DFT results

D019 Fe$_{3}$Sn (P6$_{3}$/mmc, hexagonal) / r2SCAN / net spin moment 2.00 μ_B/atom [expt.: saturation moment per atom = 1.7 μB (single crystal, 2 K, SQUID magnetometry)]
CaMg$_{4}$ZnP$_{4}$ (P3m1, trigonal) / r2SCAN / net spin moment 0.00 μ_B/atom
KFeI4 (I41/a) / r2SCAN+rVV10 / net spin moment 0.00 μ_B/atom
Ir2Co2TmB4 (P4_2) / PBE (remark: 4f moments left out) / net spin moment 0.00 μ_B/atom